At the LDA level, Cu3Ni [Fm-3m] (at the lattice parameters of Cu3Al) shows a density of states within about 0.2 eV of the Fermi level of 0.428 states/eV per atom, a mean Fermi velocity of 5.711 10⁵ m/s and a largest spin moment on one atom of 0.000 μB. According to r2SCAN, MoFeIr2 [I-4m2] has a volume of 13.5 Å³/atom. According to SG4, Zr4GeSi [I422] has a volume of 19.2 Å³/atom. According to r2SCAN, SrMn2H6 [P6/mmm] has a density of states within about 0.2 eV of the Fermi level of 0.223 states/eV per atom and a spin polarisation near the Fermi level of -65.79 %. According to PBEsol, RuSn2 [I4/mcm] ((100)-plane biaxial strain: -1.6%) has a calculated band gap of 0.00 eV. At the r2SCAN level, rhombohedral perovskite LaAlO3 ((10-10)-plane biaxial strain: +1.6%) shows a lattice constant c of 13.31 Å, a density of 6.393 g/cm³, a mean distance to the nearest neighbour of 2.032 Å, a shortest distance from Al to its first shell of neighbours of 1.900 Å, a longest distance from Al to its first shell of neighbours of 1.929 Å and a strain normal to the (10-10) plane of -1.055 %. When unstrained LaAlO3 (perovskite, R-3c) is measured, a = 5.364, c = 13.11 Å (hexagonal axes). When unstrained LaAlO3 (pseudocubic perovskite, R-3c) is measured, the density is 6.51 g/cm³ (single crystal, 298 K). According to rVV10, HfZrPtTe6 [P3m1] has a bulk modulus of 35 GPa. According to PBEsol, FeZn3Te4 [P-42m] has a magnetic moment of 0.00 μB/atom. At the HISS level, AuIrO2 [P63/mmc] shows an elastic constant C33 of 418.9 GPa, an elastic constant C44 of 35.01 GPa, a Poisson's ratio (Hill average) of 0.367, a longitudinal speed of sound in a polycrystal of 4.696 km/s, a transverse speed of sound in a polycrystal of 2.154 km/s and an elastic Debye temperature of 307.8 K. At the PBEsol level, Ag3CuIn2 [Pm] (strained +1.5% in shear between [001] and [010]) shows a lowest optical phonon at the zone centre (negative if imaginary) of 60.30 cm⁻¹. At the EAM (force field) level, Fe2PtPd [Cmmm] shows a volume of 13.0 Å³/atom. At the r2SCAN level, Cd2In2O5 [R3m] shows a formation energy of -1.49 eV/atom. At the PBEsol level, La2Al3Si [Pmm2] shows a resistivity at 300 K of 44.1 μΩ cm. At the r2SCAN level, La4Te3SeS3 [C2] (at the lattice parameters of Y4Te3SeS3) shows a mean distance to the nearest neighbour of 2.799 Å and a mean distance from the La site to its 7 nearest neighbours of 2.979 Å. At the PBEsol level, alpha-Ge3N4 shows a lowest optical phonon at the zone centre (negative if imaginary) of 111.4 cm⁻¹, a mean electronic relative permittivity of 5.191, a long-wavelength refractive index (mean over directions) of 2.278 and a birefringence (extraordinary less ordinary index) of -0.011. When Ge3N4 (Fd-3m) is measured, the refractive index is 2.4 (Brillouin scattering combined with laser ultrasonics). At the HSE06 level, SnPbSi [P-3m1] (at the lattice parameters of SnGeSi) shows a calculated band gap of 0.00 eV. According to Stillinger-Weber (force field), HgZn4Te5 [R3m] (-1.5% uniaxial strain parallel to [1-100]) has a lowest optical phonon at the zone centre (negative if imaginary) of 27.16 cm⁻¹. According to HSE06, FeGa [Pm-3m] (remark: doubtful: the run may have ended in a false, metastable or unconverged electronic or spin state) has a density of states within about 0.2 eV of the Fermi level of 0.653 states/eV per atom, a spin polarisation near the Fermi level of -63.35 %, an elastic constant C11 of -347.4 GPa, an elastic constant C12 of 253.1 GPa, an elastic constant C44 of -373.0 GPa and a largest spin moment on one atom of 3.091 μB. According to PET-MAD-S 1.6 (machine-learned potential), Hf2ZnGa3 [R-3m] has a lowest optical phonon at the zone centre (negative if imaginary) of 78.08 cm⁻¹. According to optB88-vdW, MgScV2N [P4/mmm] has a formation energy of -0.57 eV/atom. At the r2SCAN+rVV10 level, HfZr2N2 [Immm] shows a density of states within about 0.2 eV of the Fermi level of 0.466 states/eV per atom. At the WC level, V2Rh2ZnIn [P4mm] (remark: doubtful) shows a density of states within about 0.4 eV of the Fermi level of 0.859 states/eV per atom. At the r2SCANh level, β-Si3N4 shows a calculated band gap of 5.77 eV. Experiment gives Si3N4 (amorphous) a band gap of 5.0 eV (298 K). According to MACE-MPA-0 (machine-learned potential), SrIr3B2 [P6/mmm] has a formation energy of -0.50 eV/atom. At the r2SCAN+rVV10 level, NbZn2 [P6/mmm] shows a volume of 15.2 Å³/atom. When NbZn2 (P63/mmc) is measured, the volume is 15.02 Å³/atom (diffraction). According to RPA@PBEsol, Nb2VW [Fm-3m] (remark: doubtful: it includes the strain energy of another functional's geometry) has a formation energy of -0.01 eV/atom. According to MACE-MPA-0 (machine-learned potential), Pb5Sn2S5Se2 [R3m] has a formation energy of -0.51 eV/atom. At the MACE-MPA-0 (machine-learned potential) level, MgY3S [Pm-3m] (remark: without LO-TO splitting) shows a highest zone-center phonon of 367 cm-1. At the r2SCAN level, AuAgCu2 [I4/mmm] shows a density of 12.41 g/cm³, a mean distance to the nearest neighbour of 2.684 Å, a lattice constant a of 4.051 Å, a lattice constant c of 7.042 Å and a mean distance from the Au site to its 12 nearest neighbours of 2.744 Å. At the PBEsol level, Cs2Sb2STe3 [P1] shows a formation energy of -0.55 eV/atom. According to PBEsol, Ag2CuSbTe4 [I-42m] (remark: without LO-TO splitting) has a highest zone-center phonon of 179 cm-1. According to r2SCAN+rVV10, Cu3Au-type Ni3In (-1.2% uniaxial strain parallel to [001]) has a density of states within about 0.2 eV of the Fermi level of 0.686 states/eV per atom, a mean Fermi velocity of 2.953 10⁵ m/s, a spin polarisation near the Fermi level of -63.95 % and a largest spin moment on one atom of 0.366 μB.